DFT results

Formula; Space group; Theory; Atomic volume [Å3/atom]; lab value
Ir4Si; Cmmm, #65; DFT (r2SCAN); 14.6; -
Cu3Au-type Zn3Ti; -; DFT (r2SCAN); 14.6; volume = 15.20 Å³/atom (diffraction)
GaSiPN4; Cc, #9; DFT (r2SCAN); 10.8; -
Ti2YSrO6; Pmn21, #31; DFT (r2SCAN); 11.7; -
AlMgCa3CO2N; R3m, #160; hybrid DFT (HSE06); 13.4; -
CoTl2LiF6; Fm-3m, #225; DFT (r2SCAN); 13.7; -
AgGaP2S6; P-31c; HSE06+D3; 19.5; -
Rh2VLuSbAs; P-4m2, #115; DFT (r2SCAN); 18.8; -
Li2BaCd4; I4/mmm; DFT (r2SCAN); 24.6; -
AlWAs; Fdd2, #43; HSEsol; 14.5; -
Sc2FeC2; I4/mmm; DFT (r2SCAN); 13.3; -
ZnMg2Dy; F-43m, #216; DFT (r2SCAN); 21.4; -
SbAsTe2Se; R3m, #160; r2SCAN+rVV10; 28.8; -
NaAg2TaSeS3; Pmn21; r2SCAN+rVV10; 24.8; -
In3O2; R-3m, #166; DFT (r2SCAN); 18.0; -
CsCl-type HgLi; Pm-3m, #221; r2SCAN+rVV10; 17.4; volume = 17.76 Å³/atom (diffraction)